Calculated properties

Within vdW-DF2, PdCo8 [I4/mmm, No. 139] is found to have a calculated band-gap energy of 0.00 eV.

Within PBEsol, LiCu2Si [Fm-3m, No. 225] (at 15 GPa) is found to have a calculated band-gap energy of 0.00 eV.

Within r²SCAN+D3(BJ), NbSnS4 [C2/m, No. 12] is found to have a calculated band-gap energy of 0.00 eV.

YAlO3 [Pnma] (-2.4% biaxial strain in the (001) plane, other dimensions held) was studied in HISS, where its calculated band-gap energy equals 8.15 eV.

Within HSE06, ZrPbO4 [I-4m2, No. 119] is found to have a calculated band-gap energy of 2.76 eV.

GaAl2N3 [P3m1, No. 156] (-3% uniaxial strain along [0001], other dimensions held) was studied in r²SCAN0, where its calculated band-gap energy equals 5.47 eV. Experiment gives GaAl2N3 (alloy, P63mc) a band gap of 4.87 eV (film, optical transmittance and reflectance).

Pb6CdSTe6 [R3m, No. 160] was studied in HSE06, where its calculated band-gap energy equals 0.95 eV.

Within PBEsol+D3(BJ), Mg2Hg5S7 [R3m, No. 160] is found to have a calculated band-gap energy of 0.24 eV.

Within HSE06, KLuSe2 [P-3m1, No. 164] (-2% biaxial strain in the (10-10) plane) is found to have a calculated band-gap energy of 2.79 eV.

HfZrSn2S8 [C2/m] was studied in HISS, where its calculated band-gap energy equals 1.16 eV.

Within HSE06, BeMg2ZnSeTe3 [Amm2] is found to have a calculated band-gap energy of 2.20 eV.

LiBaGaBi2 [I-4m2, No. 119] was studied in HSE06, where its calculated band-gap energy equals 0.00 eV.